First-principles data

compound, symmetry, case, measured, functional, remark, static dielectric constant
Ca2V2O7, P-1, +2% biaxial strain in the (001) plane, -, r2SCAN, -, 17.3
wurtz-stannite MgCu2SiS4, -, -, -, r2SCAN, -, 8.0
M'-LuTaO4, -, "+2.4% biaxial strain in the (100) plane, other dimensions held", "unstrained LuTaO4 (M'-type fergusonite, P2/a, P2/c): static permittivity = 16.2 (ceramic, 300 K, infrared reflectivity fit)", r2SCAN, -, 24.4
Ca6SeTe3S2, C2, -, -, PBEsol, -, 14.3
Ba2AlNbO6, Fm-3m, -, -, PBEsol, -, 26.3
CsKYInCl6, R3, -, -, r2SCAN, -, 11.0
RbAuI2, P63/mmc, -, -, r2SCAN, -, 3.6
KLi2F3, I4/mmm, on the lattice of RbLi2F3, -, PBEsol, -, 12.3
K2MgH3F, Immm, -, -, r2SCAN, -, 6.9
Ba2CaZn3O3S3, R3, -3% biaxial strain in the (0001) plane, -, PBEsol, -, 11.1
BaSiTeO6, P-6c2, -, -, r2SCAN+D3(BJ)-ATM, -, 8.7
CsSnF3, R3c, -, -, PBEsol, -, 8.0
Ga2AlP2Sb, Cm, -, -, PBEsol, doubtful, 14.0
Mg2SnSiN4, I-42m, at 8 GPa, -, PBEsol, -, 9.0
chalcopyrite-type ZnSiP2, -, "-3% uniaxial strain along [110], other dimensions held", unstrained ZnSiP2 (I-42d): static permittivity = 11.52 (average over crystal directions), PBEsol, doubtful, 12.3
Cu2InGaSe4, I-4, -, -, r2SCAN, -, 10.3
KCa2InBr6, R3, on the lattice of KSr2InBr6, -, PBEsol, -, 11.1
SrLaAgSe3, Cmcm, -, -, PBEsol, -, 16.5
LaYO4, P1, -, -, PBEsol, -, 15.0
Li2MgHgF6, R3, "+3% uniaxial strain along [0001], other dimensions held", -, PBEsol, -, 10.3
NiAs-type MgTe, -, -3% biaxial strain in the (11-20) plane, "unstrained MgTe (β, wurtzite, P63mc): static permittivity = 6.1", r2SCAN, -, 16.5
BaPtWO6, P312, -, -, r2SCAN, -, 14.3
Sr2ZrO3F2, P4/nmm, on the lattice of Sr2TiO3F2, -, r2SCAN, -, 10.6
CsHO, Cmc21, +1.5% biaxial strain in the (001) plane, -, PBEsol, -, 13.3